{"compound": "MoSeTe", "system": "two-dimensional structure, two layers, turned 180°, Te over a hollow", "method": "rev-vdW-DF2", "calculated smallest direct gap [eV]": 0.748}
{"compound": "PtPdTe₄", "space_group": "P2/m, #10", "method": "AM05", "density of states within about 0.4 eV of the Fermi level [states/eV per atom]": 0.438}
{"compound": "WS2", "system": "sheet, two layers, turned 180°, S over W", "method": "HSE06@PBE", "electron affinity [eV]": 3.59}
{"compound": "indium monoselenide", "system": "two-dimensional structure, two layers, parallel, Se over Se", "method": "DFT-LDA", "calculated smallest direct gap [eV]": 1.089}
{"compound": "cubic perovskite cesium cadmium bromide", "space_group": "Pm3̄m, #221", "method": "HSE06@PBE", "calculated band gap [eV]": 1.75, "experiment": "CsCdBr3 (P63/mmc): optical gap 4.1 eV (experimental value quoted from earlier work)"}
{"compound": "Sn4S4SeTe3", "space_group": "Cm", "method": "SevenNet-0 (machine-learned potential)", "formation energy [eV per atom]": -0.27}
{"compound": "PtSe2", "system": "sheet, two layers, parallel, Se over a deeper Se", "method": "DFT-LDA", "electron affinity [eV]": 4.82}
{"compound": "Al₃Au", "space_group": "I4/mmm, #139", "method": "rSCAN", "density of states within about 0.4 eV of the Fermi level [states/eV per atom]": 0.324}
{"compound": "gallium(II) sulfide", "system": "two-dimensional structure, two layers, turned 180°, S over Ga", "method": "optB88-vdW", "binding energy of the two layers [J/m²]": 0.369}
{"compound": "MnFeNi2", "space_group": "I-4m2", "method": "MACE-MPA-0 (machine-learned potential)", "remark": "not the ground state", "volume [Å³ per atom]": 11.6}
{"compound": "gallium selenide", "system": "two-dimensional structure", "method": "rVV10", "remark": "doubtful: it includes the strain energy of another functional's geometry", "formation energy [eV per atom]": -0.50}
{"compound": "ZrNbN₂", "space_group": "P4/mmm, #123", "method": "PET-OMat-S (machine-learned potential)", "volume [Å³ per atom]": 11.6}
{"compound": "vanadium disulfide", "system": "two-dimensional structure, two layers, turned 180°, S over a hollow", "method": "DFT-LDA", "remark": "doubtful", "work function [eV]": 6.30}
{"compound": "bismuth telluride", "system": "two-dimensional structure, two layers, turned 180°, Te over a deeper Te", "method": "DFT-LDA", "remark": "doubtful", "ionization potential [eV]": 5.14}
{"compound": "Pb₄TeSSe₂", "space_group": "P2₁/m, #11", "system": "2 + 2 superlattice", "method": "DFT (PBEsol)", "density [g/cm³]": 8.228, "mean distance to the nearest neighbour [Å]": 3.014, "lattice constant a [Å]": 8.665, "lattice constant b [Å]": 4.330, "lattice constant c [Å]": 12.33, "β of the conventional cell [°]": 90.03}
{"compound": "TiSnSe₂S₂", "space_group": "P3m1, #156", "system": "4 + 4 superlattice", "method": "PBE+D3(BJ)", "density of states within about 0.4 eV of the Fermi level [states/eV per atom]": 0.243}
{"compound": "MoWTe2Se2", "space_group": "P3m1", "system": "1 + 1 superlattice", "method": "rev-vdW-DF2", "volume [Å³ per atom]": 22.9}
{"compound": "WSiC₂", "space_group": "I4̄2d, #122", "method": "DFT (PBE)", "remark": "doubtful: it includes the strain energy of another functional's geometry", "formation energy [eV per atom]": 0.44}
{"compound": "vanadium ditelluride", "system": "two-dimensional structure, two layers, turned 180°, Te over V", "method": "DFT (PBE)", "work function [eV]": 4.87}
{"compound": "niobium diselenide", "system": "two-dimensional structure, two layers, parallel, Se over Se", "method": "SCAN", "density of states within about 0.2 eV of the Fermi level [states/eV per atom]": 0.857}
{"compound": "ScSbSeTe₂", "system": "two-dimensional structure, two layers, turned 180°, Te over Se", "method": "hybrid DFT (HSE06)", "remark": "doubtful: the step to a band edge, which was taken from another method's bands, may not hold here", "calculated band gap [eV]": 0.00}
{"compound": "molybdenum diselenide", "system": "two-dimensional structure, two layers, parallel, Se over Mo", "method": "PBE+D3(BJ)", "binding energy of the two layers [J/m²]": 0.536}
{"compound": "TiSeS", "space_group": "P3m1", "system": "3 + 3 superlattice", "method": "PBE+D3(BJ)", "remark": "doubtful", "density of states within about 0.4 eV of the Fermi level [states/eV per atom]": 0.289}
{"compound": "ZrTiSiGe", "space_group": "Pm, #6", "method": "DFT (PBE)", "calculated band gap [eV]": 0.00}